Cs3TeO4H (P-43m) by mBEEF => volume per atom 28 Å³/atom
SrLaAu2P2 (P-3m1), -2.4% uniaxial strain along [11-20] by PBEsol => volume per atom 22 Å³/atom
Co2Rb3CsO4 (Amm2) by HSE06 => volume per atom 25 Å³/atom
CuNiSn4 (P4/mmm) by PBEsol => volume per atom 21 Å³/atom
ordered Hf0.5Ti1.5C (Pm) by HSE06 => volume per atom 14 Å³/atom
B2 FeCo by vdW-DF2 => volume per atom 12 Å³/atom; vs experiment: volume = 11.66 Å³/atom (diffraction)
CuPtLa2P2 (P-6m2) by rMS-RPBEl => volume per atom 21 Å³/atom
TlPS2Se2 (C2) by r2SCAN => volume per atom 28 Å³/atom
SiTe (Cmc2_1), -2% (010) biaxial strain by rVV10 => volume per atom 29 Å³/atom
In4BAs5 (R3m) by r2SCAN => volume per atom 26 Å³/atom
Al3ScMg2O8 (R-3m) by PBEsol => volume per atom 10 Å³/atom
InAl7As5Bi3 (R3m) by PET-OMat-S+D3(BJ) (machine-learned potential) => volume per atom 27 Å³/atom